| Formula | Symmetry | System | Theory | Remark | Result | lab value |
|---|---|---|---|---|---|---|
| Ta3Ge4Si2 | C222 | (001) slab, 13.4 Å thick | PBEsol | - | E_vac − EF 4.39 eV | - |
| ordered InP0.5Sb0.5 | P-4m2 | substitutional arsenic impurity at the antimony site, sublattice concentration 1/8 | PBEsol | - | cell length a 4.357 Å; cell parameter along the c axis 6.194 Å; average of the 4 shortest interatomic distances from the doping site 2.637 Å; lattice volume change on a per-atom basis -1.232 % | - |
| In2GaAs3 | I-4m2 | (100) surface, 6.3 Å film | HSE06 | - | ionization potential 5.24 eV | - |
| 2H-tungsten(IV) telluride | - | 2D sheet, 1 monolayer | HSE06 | - | ionization potential 5.01 eV | - |
| Ni3Pd2 | I4/mmm | (110) slab, 5.7 Å thick | PBE | - | surface energy per unit area 1.75 J/m^2 | - |
| AlHfTa2C2 | P-6m2 | - | PBE | - | electronic density of states near the Fermi level (within about 0.4 eV) 0.360 states/eV per atom | - |
| ordered Zr0.2Ti0.8N | Immm | (001) slab, 7.6 Å thick | PBEsol | - | electronic density of states near the Fermi level (within about 0.2 eV) 0.519 states/eV per atom | - |
| ordered Ga0.25Al0.75As | P-3m1 | (11-20) slab, 9.3 Å thick | PBEsol | - | computed electronic band gap 0.00 eV | bulk Ga0.25Al0.75As (alloy, F-43m): band gap = 2.0 eV (300 K, indirect, Schottky barrier photoresponse) |
| Al2AsSb | R3m | neutral As vacancy, 28-atom cell | PBE+D3 | doubtful: the moment doesn't fit the electron count, so bands are partly filled on this k-mesh | total magnetic moment per cell 0.606 μ_B; maximum site-projected spin moment 0.140 μ_B | - |
| ScInCu2O4 | P-3m1 | (11-20) slab, 8.1 Å thick | r2SCAN | - | mean nearest-neighbor separation 1.883 Å; geometric slab thickness excluding atomic radii 6.602 Å; separation of the closest pair of atoms 1.808 Å | - |
| Au4Ti | I4/m | (110) slab, 9.1 Å thick | LDA | - | mean nearest-neighbor separation 2.733 Å; geometric slab thickness excluding atomic radii 7.952 Å; separation of the closest pair of atoms 2.678 Å | - |
| Mg2SnSiN4 | C2 | Ga substituting for Si, 1 in 4 | PBEsol | - | total magnetic moment per cell 0.998 μ_B; maximum site-projected spin moment 0.140 μ_B | - |
| ordered K0.8Na0.2Cl | C2/m | (100) slab, 12.8 Å thick | LDA | doubtful: the pseudopotential, basis or grid may have caused an error | computed electronic band gap 4.37 eV | - |
| β-Si3N4 | P63/m | neutral N vacancy (site 1 of 2), 28-atom cell, N-rich | r²SCAN+D4 | doubtful: it includes the strain energy of another functional's geometry | formation enthalpy 6.17 eV | - |
| Ge6Si | C2/m | As substituting for Ge (site 4 of 6), 1 in 36 | r2SCAN | - | cell length a 6.944 Å; unit-cell parameter b 3.998 Å; cell parameter along the c axis 22.84 Å; average of the 4 shortest interatomic distances from the doping site 2.480 Å; lattice volume change on a per-atom basis 0.680 % | - |
| ordered W0.5Mo0.5SSe | P3m1 | substitutional chlorine impurity at the sulfur site (next to 3 Mo), -1.5% (0001) epitaxial strain, dopant fraction 1/8 | r2SCAN | - | computed width of the largest electronic gap close to EF 0.630 eV; computed energy gap between occupied and unoccupied states 0.000 eV | W0.5Mo0.5SSe (alloy, P63/mmc): optical gap = 1.74 eV (nanostructure, UV-Vis absorbance) |